First-principles data

* gold lithium antimonide (Au₂LiSb) (P4/mmm): DFT (PBEsol) bulk modulus 91 GPa
* iron silver oxide (FeAgO₄) (I4̄): hybrid DFT (HSE06) (remark: doubtful) computed band gap 0.64 eV
* magnesium aluminum silicide (Mg₂AlSi₂) (Immm), +1.6% uniaxial strain along [010], other dimensions held: N12-SX density of states within about 0.2 eV of the Fermi level 0.278 states/eV per atom
* barium zinc arsenide (BaZn₂As₂) (P3̄m1): DFT (r2SCAN) lattice constant a 4.282 Å, lattice constant c 7.595 Å, density 5.754 g/cm³, mean distance to the nearest neighbour 2.711 Å, shortest distance from Zn to its first shell of neighbours 2.568 Å, longest distance from Zn to its first shell of neighbours 2.585 Å
* gupeiite (Fe₃Si): DFT (r2SCAN) density of states within about 0.2 eV of the Fermi level 0.716 states/eV per atom, mean Fermi velocity 4.104 10⁵ m/s, spin polarisation near the Fermi level -40.94 %, shear modulus (Hill average) 53.67 GPa, Young's modulus (Hill average) 146.4 GPa, elastic constant C11 194.1 GPa; vs expt.: shear modulus 88 GPa (experimental value quoted from Rausch and Kayser), Young's modulus 203.07 GPa, C11 232 GPa (single crystal, 293 K, ultrasonic)
* lanthanum gallium telluride (La₂GaTe) (R3̄m): AM05 formation energy -0.98 eV per atom
* CS2 (P42/mnm): HSE06+D3 volume 31.0 Å³ per atom
* Ti₂Cu₃ intermetallic (I4/mmm): EAM (force field) volume 14.2 Å³ per atom; vs expt.: volume 13.77 Å³/atom (diffraction)
* Fe3Co3Pt2 (Fmmm), -2.25% biaxial strain in the (010) plane, other dimensions held: SevenNet-l3i5 (machine-learned potential) energy relative to the unstrained cell 24.15 meV/atom, mean in-plane stress, positive in tension -14.66 GPa
* Nb₅Ni intermetallic (Cmmm), -1% uniaxial strain along [001]: DFT (r2SCAN) density of states within about 0.2 eV of the Fermi level 0.954 states/eV per atom, energy relative to the unstrained cell 1.055 meV/atom, uniaxial stress, positive in tension -1.830 GPa
* SrCaMg₂Cu₄ intermetallic (P4/mmm), +1% uniaxial strain along [100]: PET-OMAD-S (machine-learned potential) volume 19.2 Å³ per atom
* Fe2Al3 (I4/mmm): DFT (PBEsol) bulk modulus 165 GPa
* GeIr₂Si₃Ti₄ (Cm): hybrid DFT (HSE06) computed band gap 0.00 eV
* TiCu2Al (P63/mmc), -0.75% biaxial strain in the (0001) plane: r²SCAN-L volume 13.9 Å³ per atom; vs expt.: unstrained TiCu2Al (Fm-3m): volume 13.66 Å³/atom (diffraction)
* Cu₂Lu₂PbS₆Sr (Amm2), -0.75% uniaxial strain along [100]: DFT (PBEsol) hole mass (harmonic mean over directions) 1.138 m_e, energy relative to the unstrained cell 0.394 meV/atom, uniaxial stress, positive in tension -0.840 GPa
* Fe₇Pt intermetallic (Pmmm): DFT (PBEsol) density of states within about 0.2 eV of the Fermi level 0.848 states/eV per atom, spin polarisation near the Fermi level -3.53 %, shear modulus (Hill average) 84.04 GPa, Young's modulus (Hill average) 219.8 GPa, largest spin moment on one atom 2.758 μB, Poisson's ratio (Hill average) 0.308
* Ni2IrPtCu2Al2 (P-4m2): DFT (r2SCAN) density of states within about 0.2 eV of the Fermi level 0.525 states/eV per atom
* MgHgZn3Se5 (Imm2): WC hole mass (harmonic mean over directions) 0.264 m_e
* CoCu4Al7 (Cmm2), at 16 GPa: DFT (LDA) volume 12.1 Å³ per atom
* FGeI₃ (Pnma), at 4.5 GPa: HSE06+D3(BJ) computed band gap 2.50 eV
* BaP2O4H4 (Ccce), -0.5% uniaxial strain along [001]: r²SCAN+D3(BJ) lattice constant a 6.261 Å, lattice constant b 14.92 Å, lattice constant c 6.087 Å, density 3.123 g/cm³, mean distance to the nearest neighbour 1.566 Å, shortest distance from P to its first shell of neighbours 1.403 Å; vs expt.: BaP2O4H4 (Ccce): a = 6.239, b = 15.584, c = 6.173 Å (296 K, diffraction, on the paper's own axes); unstrained BaP2O4H4 (phase not stated): density 2.9 g/cm³ (powder)
* La3Cu2Cd4 (C2/m): PET-MAD-S 1.6 (machine-learned potential) bulk modulus 57 GPa
* HfRh₂Al₅ intermetallic (Cm): hybrid DFT (HSE06) formation energy -0.62 eV per atom
* AlB4N5 (I-4), +3% uniaxial strain along [001]: DFT (PBEsol) hole mass (harmonic mean over directions) 0.598 m_e, energy relative to the unstrained cell 9.562 meV/atom, uniaxial stress, positive in tension 15.76 GPa